First-principles data

Crystal	Symmetry	System	Method	Remark	Result	experiment
PdHfSi	Pnma	pressure: 5 GPa	PBE	-	distance from palladium to the furthest atom in its first coordination sphere 3.101 Å; (V − V_0)/V_0 -2.760 %	-
Nb2MgSe6	P42/mnm	-	PBE	-	density of electronic states g(E) within roughly 0.4 eV on either side of the Fermi level 0.371 states/eV per atom	-
MgZnO2	P3m1	-	HSE06@PBE	-	theoretical VBM–CBM gap 3.4 eV	MgZnO2 (alloy, P63mc): band gap = 4.5 eV (film)
ordered GaTe0.25Se0.75	P3m1	+0.75% shear, axes [1-100] and [0001]	HSE06@PBE	-	theoretical VBM–CBM gap 1.1 eV	-
TaN	P-62m	-	PBE	-	elastic tensor component C33 652.5 GPa; elastic tensor component C44 186.2 GPa; Poisson's ratio (Voigt–Reuss–Hill average) 0.253; v_L (polycrystal) 6.263 km/s; S-wave velocity of the polycrystalline material 3.604 km/s; elastic-constant Debye temperature T_D 527.1 K	-
silver chromite	C2/m	(100) in-plane biaxial strain of -1%	PBEsol	-	magnetic moment per atom 0.0 μ_B/atom	-
AlIn2As2Sb	P3m1	pressure: 4 GPa	PBE	without LO-TO splitting	ω_max(Γ) 355 1/cm	-
AlGaPt	R-3m	-	PBEsol	-	density of electronic states g(E) within roughly 0.2 eV on either side of the Fermi level 0.376 states/eV per atom	-
ordered W0.25Mo0.75S2	Pmm2	-	PBE	doubtful	effective mass of electrons 0.73 m₀	-
Ti2ZrBa3O9	P4/mmm	-	revPBE	doubtful	reciprocal of the direction-averaged inverse hole effective mass 1.275 m₀	-
AlInN2	Cm	-	r²SCAN	without LO-TO splitting	ω_max(Γ) 714 1/cm	-
indium suboxide	Pn-3m	-	PBEsol	without LO-TO splitting	ω_max(Γ) 320 1/cm	-
YAP (yttrium orthoaluminate)	-	-	r²SCAN	-	theoretical smallest direct gap 6.398 eV	-
SnTiPb2O6	Pmm2	(001) in-plane biaxial strain of -1.2%	PBEsol	-	cell volume per atom 13 A^3/atom	-
zinc oxide	-	(0001) in-plane biaxial strain of +0.75%	HSE06@PBE	-	theoretical VBM–CBM gap 2.6 eV	unstrained ZnO (P63mc): band gap = 3.37 eV (powder, 10 K, photoluminescence)
ordered K0.5Li0.5NbO3	R3m	(0001) in-plane biaxial strain of +0.8%	PBEsol	-	theoretical VBM–CBM gap 2.1 eV	-